{"compound": "Fe5B2Si", "space_group": "I4/mcm", "system": "+2.4% uniaxial strain along [100]", "method": "r2SCAN", "theoretical band-gap energy [eV]": 0.00, "measured": "unstrained Fe5B2Si (I4/mcm): band gap 0 eV (metallic, no gap)"}
{"compound": "Cu2BiSbS2Cl4", "space_group": "Amm2", "method": "r2SCAN+D3(BJ)", "median ħω of optical transitions [eV]": 4.723}
{"compound": "Ta4W5", "space_group": "C2/m", "system": "on the lattice of V4W5", "method": "r2SCAN", "D(E) averaged from about 0.2 eV below to about 0.2 eV above EF [states/eV per atom]": 0.437}
{"compound": "VSe", "space_group": "P63/mmc", "system": "-1% biaxial strain in the (0001) plane", "method": "PBEsol+DMFT", "remark": "not the ground state", "theoretical band-gap energy [eV]": 0.61}
{"compound": "Ba3Ge4", "space_group": "Immm", "system": "at 1.5 GPa", "method": "r2SCAN", "D(E) averaged from about 0.2 eV below to about 0.2 eV above EF [states/eV per atom]": 0.464}
{"compound": "TiVO4", "space_group": "I-4m2", "method": "MS0", "mean atomic volume [Å^3/atom]": 11.2}
{"compound": "NiGaO3", "space_group": "P6_3/mmc", "method": "WC", "net magnetization [Bohr magnetons per atom]": 0.20}
{"compound": "BaAgPO4", "space_group": "I-4", "method": "HSE06", "ΔHf [eV atom⁻¹]": -2.30}
{"compound": "BaYFe2O5", "space_group": "P4/mmm", "method": "r2SCAN", "net magnetization [Bohr magnetons per atom]": 0.98}
{"compound": "LaNiRuSn2", "space_group": "P4/nmm", "method": "LDA", "D(E) averaged from about 0.2 eV below to about 0.2 eV above EF [states/eV per atom]": 0.587}
{"compound": "Mg2HgCdSe4", "space_group": "P3", "method": "HSE06", "ΔHf [eV atom⁻¹]": -0.97}
{"compound": "SiH8", "space_group": "I-4m2", "system": "at 1 GPa", "method": "vdW-DF", "mean atomic volume [Å^3/atom]": 11.2}
{"compound": "Pb2SnTi3O9", "space_group": "P4/mmm", "method": "r2SCAN+rVV10", "hole eff. mass (directional harmonic avg.) [mₑ]": 0.468}
{"compound": "Fe4O5", "space_group": "I4/m", "method": "PET-OMat-S (machine-learned potential)", "mean atomic volume [Å^3/atom]": 11.8, "measured": "Fe4O5 (Cmcm): volume 9.94 Å³/atom (diffraction)"}
{"compound": "B2PAs", "space_group": "R3m", "system": "-2.4% biaxial strain in the (10-10) plane", "method": "PBEsol", "lowest optical-branch frequency at the BZ center (negative for an imaginary mode) [cm-1]": 170.4, "relative permittivity εr (electronic contribution, averaged over directions)": 9.583, "isotropically averaged refractive index n(λ → ∞)": 3.096}
{"compound": "SiH3BrClF", "space_group": "Pnma", "method": "vdW-DF-cx", "electron band mass [mₑ]": 5.49}